Benchmark for LiC5O4NH8 (P1)

Volume: calculated: r2SCAN+rVV10 8.04 Å³/atom; r2SCAN+D4 8.12 Å³/atom | expt.: 8.31 Å³/atom (143 K, diffraction)